Computed values

compound	symmetry	system	theory	remark	volume [Å³/atom]	measured
InSe	I4/mmm	-	OFR2	-	24	-
gold	R3̄m, rhombohedral	-	EAM (force field)	-	17	Au (Fm-3m): volume 16.88 Å³/atom (293 K, diffraction)
VCo₅Al₂	R3̄m, rhombohedral	-	r2SCAN	doubtful	12	-
1T'-TaTe2	C2/m	+1.5% biaxial strain in the (100) plane	rev-vdW-DF2	-	27	unstrained TaTe2 (C2/m): volume 26.32 Å³/atom (diffraction)
RuZrNbN₂	R3m, rhombohedral	-	PET-OMat-S (machine-learned potential)	-	13	-
CsNaOsO₄	I4̄, tetragonal	-	MACE-MPA-0 (machine-learned potential)	-	24	-
Ru7Pt	Fmm2	-2% uniaxial strain along [010]	PBEsol	-	13	-
Re₂S₃Se	R3m, rhombohedral	-	rVV10	-	19	-
MgInAlTe₄	I4̄, tetragonal	-	PET-OMAD-S (machine-learned potential)	-	33	-
CuInW₂O₈	C2/c, monoclinic	-	PBEsol	-	11	volume 11.68 Å³/atom (diffraction)
Hg3ZnSTe3	R3m	-	PBEsol	-	30	-
In₂AlSe₄	P4̄2c, tetragonal	-	r2SCAN	-	29	-